Calculated properties

crystal, symmetry, system, method, remark, result, observed
SrPtSn3, I4mm, on the lattice of SrPtGe3, LAK, -, density of states within about 0.2 eV of the Fermi energy 0.251 states/eV per atom, -
NbV2CrN4, Cmmm, -, HSE06, doubtful, calculated bandgap 0.00 eV, -
C2H2Cl4, P21/c, -, r²SCAN+rVV10, -, cell length a 6.312 Å; b-axis length 6.132 Å; lattice parameter c 7.262 Å; mass per unit volume 2.058 g cm⁻³; mean nearest-neighbour distance 1.434 Å; angle between the a and c axes of the conventional cell 105.5 degrees, -
ZnHg2SSe2, Cmc21, -, PET-MAD-S 1.6 (machine-learned potential), without LO-TO splitting, maximum zone-center phonon frequency (no LO-TO splitting) 297 cm⁻¹, -
InBr3, -, nanosheet, LDA, -, calculated bandgap 2.99 eV, -
KAgPbSe2, P2/c, -, r2SCAN, -, calculated Eg^dir 2.290 eV, -
NiCo6Al, P4/mmm, -, EAM (force field), -, cell volume per atom 11.7 A^3/atom, -
MnPt2Ni4, C2/m, -, PET-OMat-S (machine-learned potential), -, cell volume per atom 12.3 A^3/atom, -
Y3FeIn5, P-62m, -, HSE06, not the ground state; doubtful, E_f -0.47 eV per atom, -
Ba6HfTi3O14, Amm2, -, MACE-MPA-0+D3(BJ) (machine-learned potential), -, cell volume per atom 14.7 A^3/atom, -
ordered ZnS0.25Se0.75, Pm, -, Stillinger-Weber (force field), -, relative energy vs. Pmn21 ordering 2.336 meV per atom, -
Ir3Pt4Cu, P4/mmm, -, PBEsol, without LO-TO splitting, maximum zone-center phonon frequency (no LO-TO splitting) 225 cm⁻¹, -
Sc2Rh4Au2B, I4/mmm, -, r2SCAN, -, cell volume per atom 14.9 A^3/atom, -
MnCoGe, P63/mmc, "-2.25% uniaxial strain along [11-20], other dimensions held", r2SCAN, -, total magnetic moment per atom 1.43 μB per atom, unstrained MnCoGe (P63/mmc): net moment = 0.927 μB/atom
Ge2N2O, Cmc21, +2% uniaxial strain along [010], PBEsol, -, static dielectric constant κ 7.6, -
BeZnHg4S2Se4, Cm, -, HSE06, -, ⟨d⟩ from the Be site to its 4 NNs 2.200 Å, -